First-principles data

Compound  Symmetry  Case  measured  Theory  Remark  Maximum zone-center phonon frequency (no LO-TO splitting) [cm-1]
zirconium titanium nitride Zr5TiN6  P-3m1, no. 164  -  -  PET-OMAD-S (machine-learned potential)  without LO-TO splitting  538
RbAu3Si  R3m  +1% biaxial strain in the (11-20) plane  -  r²SCAN  without LO-TO splitting  305
As7BGa6  R3m, no. 160  cell parameters taken from Al6BAs7  -  r²SCAN  without LO-TO splitting  629
hafnium tantalum oxide HfTa2O4  I4_1/amd, no. 141  -  -  PET-OMat-S (machine-learned potential)  doubtful: this method may have relaxed the cell to another structure than the given one; without LO-TO splitting  613
monoclinic hafnia  P2_1/c, no. 14  (010)-plane biaxial strain: -2%  unstrained HfO2 (P21/c): highest zone-centre phonon = 773 cm⁻¹ (Raman scattering)  GGA-PBEsol  without LO-TO splitting  764
vanadium molybdenum silicide VMoSi4  C2/m, no. 12  -  -  GGA-PBEsol  without LO-TO splitting  423
Cd5Hg2S6Se  Imm2, no. 44  +1% strain applied along the [100] axis  -  HSE  without LO-TO splitting  287
S2Se4Sn2Zr  P3m1, no. 156  -  -  rVV10  without LO-TO splitting  295
AsFeTe  P2_1/c, no. 14  -3% uniaxial deformation along [010], cell otherwise fixed  -  HSE  without LO-TO splitting  365
L10 NiFe  P4/mmm  +1.5% uniaxial strain along [100]  -  GGA-PBEsol  without LO-TO splitting  301
Ruddlesden-Popper barium orthostannate  -  -  -  r²SCAN  without LO-TO splitting  613
chalcopyrite zinc silicon nitride  -  -  -  r²SCAN  without LO-TO splitting  894
As2Ga4PSb  I-4, no. 82  -3% uniaxial deformation along [110], cell otherwise fixed  -  GGA-PBEsol  without LO-TO splitting  353
Pd-Al compound PdAl2  Fm-3m, no. 225  -  -  GGA-PBEsol  without LO-TO splitting  283
D022 Ni3V  I4/mmm, no. 139  (001)-plane biaxial strain: +1.5%  -  HSE  without LO-TO splitting  270
Mo4S2Se5Te  P3m1  on the lattice of Ti4S2Se5Te  -  r2SCAN+rVV10  without LO-TO splitting  327